{"formula": "Ga1 Mg1 Rh1 Zn1", "sg": "F-43m", "xc": "PET-OMAD-S (machine-learned potential)", "V/N [Å3/atom]": 14.5}
{"formula": "Al2 In1 N4 Sc1", "sg": "C2/m", "case": "(001) in-plane biaxial strain of +2%", "xc": "TPSSh", "calculated minimum vertical band gap [eV]": 2.793}
{"formula": "Zr2Zn3Si", "sg": "Pmm2", "case": "on the lattice of Zr2Zn3Ga", "xc": "DFT (r2SCAN)", "minimum optical phonon frequency ω_min at the Γ point (imaginary modes negative) [cm-1]": 94.36}
{"formula": "Na5 P1 S1", "sg": "P4/mmm", "xc": "DFT (PBEsol)", "elastic stiffness constant C33 [GPa]": 43.53, "elastic stiffness constant C44 [GPa]": 25.56, "Voigt-Reuss-Hill Poisson ratio ν_VRH": 0.223, "longitudinal wave velocity of the polycrystalline aggregate [km s⁻¹]": 5.311, "transverse sound velocity v_t of the polycrystalline aggregate [km s⁻¹]": 3.170, "Θ_D (elastic) [K]": 373.9}
{"formula": "TiS", "sg": "P63/mmc", "xc": "HSE03", "V/N [Å3/atom]": 14.5, "lab value": "volume 15.18 Å³/atom (diffraction)"}
{"formula": "C1 Ge3", "sg": "R3m", "case": "under uniaxial strain of -0.75% in the [11-20] direction", "xc": "DFT (r2SCAN)", "cell parameter a [Å]": 3.628, "c [Å]": 18.14, "theoretical density [g/cm^3]": 5.567, "⟨d_NN⟩ [Å]": 2.119, "d_min(C–first shell) [Å]": 1.993, "d_max from C to its first coordination shell [Å]": 2.183}
{"formula": "LuScB2O6", "sg": "R-3", "case": "+0.5% uniaxial strain along [0001]", "xc": "DFT (PBEsol)", "minimum optical phonon frequency ω_min at the Γ point (imaginary modes negative) [cm-1]": 122.0}
{"formula": "Cd2 Hg1 S1 Se3 Zn1", "sg": "Pmm2", "case": "(001) in-plane biaxial strain of -1.2%", "xc": "DFT (r2SCAN)", "minimum optical phonon frequency ω_min at the Γ point (imaginary modes negative) [cm-1]": 20.13}
{"formula": "Ga2Al4PNAs4", "sg": "Cm", "case": "+4.5% shear strain between [001] and [010]", "xc": "DFT (PBEsol)", "remark": "without LO-TO splitting", "top zone-centre optical mode [cm-1]": 608}
{"formula": "Cd4 S3 Te1", "sg": "P3m1", "xc": "DFT (PBEsol)", "elastic stiffness constant C44 [GPa]": 13.01, "Voigt-Reuss-Hill Poisson ratio ν_VRH": 0.369, "longitudinal wave velocity of the polycrystalline aggregate [km s⁻¹]": 3.789, "transverse sound velocity v_t of the polycrystalline aggregate [km s⁻¹]": 1.726, "Θ_D (elastic) [K]": 193.4}
{"formula": "Ca2 Co1 La4 Ni3", "sg": "Cm", "xc": "DFT (PBEsol)", "longitudinal wave velocity of the polycrystalline aggregate [km s⁻¹]": 3.248, "transverse sound velocity v_t of the polycrystalline aggregate [km s⁻¹]": 1.571, "Θ_D (elastic) [K]": 179.4}
{"formula": "cubic CaGeO3 perovskite", "sg": "Pm-3m", "xc": "HISS", "calculated minimum vertical band gap [eV]": 5.185}